formula & space group & functional & result & measured \\
\hline
TiMg$_{2}$SiO$_{6}$ & R3, rhombohedral & MACE-MPA-0 (machine-learned potential) & shear modulus (Hill average) 94.06 GPa; Young's modulus (Hill average) 237.7 GPa; elastic constant C11 348.4 GPa; elastic constant C12 134.3 GPa; elastic constant C13 72.86 GPa; elastic constant C33 275.9 GPa & - \\
lonsdaleite (carbon) & P6$_{3}$/mmc, hexagonal & PBEsol & shear modulus (Hill average) 532.8 GPa; Young's modulus (Hill average) 1147 GPa; elastic constant C11 1217 GPa; elastic constant C12 108.0 GPa; elastic constant C13 19.04 GPa & C (Fd-3m): shear modulus 534 GPa; C (diamond, Fd-3m): Young's modulus 1000 GPa (298 K) \\